Simulation summary

- GaAl2As2P (P3m1): PET-OMAD-S (machine-learned potential) elastic tensor component C44 33.40 GPa, Hill-averaged Poisson ratio 0.272, calculated Vickers hardness (empirical relation) 5.759 GPa, longitudinal sound velocity vl (polycrystalline) 5.636 km s⁻¹, polycrystalline transverse sound velocity 3.154 km s⁻¹, ΘD (elastic) 373.1 K
- Na2Ba6TaBiO12 (R-3): MACE-MPA-0+D3(BJ) (machine-learned potential) elastic tensor component C44 39.13 GPa
- rock-salt ZrN (Fm-3m): PBE elastic tensor component C44 117.1 GPa, Hill-averaged Poisson ratio 0.254, longitudinal sound velocity vl (polycrystalline) 7.912 km s⁻¹, polycrystalline transverse sound velocity 4.545 km s⁻¹, ΘD (elastic) 651.7 K [expt.: C44 138 GPa (rock salt), Poisson's ratio 0.25, Debye temperature 515 K (calorimetric, heat capacity)]
- CaY2FeO6 (R-3): MACE-MPA-0 (machine-learned potential) elastic tensor component C44 19.36 GPa